DFT results

Crystal  Symmetry  Case  Functional  Result  observed
BeZnSeTe  P3m1  -1.5% biaxial strain in the (0001) plane  HSE06@PBE  computed lowest direct bandgap 2.269 eV  -
zinc-blende GaP  -  +1% biaxial strain in the (001) plane  LDA  volume per atom 20.1 Å³ per atom  unstrained GaP (F-43m): volume = 20.24 Å³/atom (diffraction)
L10 PdCd  -  -  SevenNet-0 (machine-learned potential)  single-crystal elastic constant C44 42.45 GPa; Poisson's ratio (Voigt–Reuss–Hill average) 0.419; isotropic aggregate VP 3.675 km s⁻¹; speed of sound (shear waves, polycrystal) 1.371 km s⁻¹; θD^el 178.0 K  -
tetragonal Al3PSb2  I-4m2  -  PBEsol  electron effective mass m* 0.18 m0  -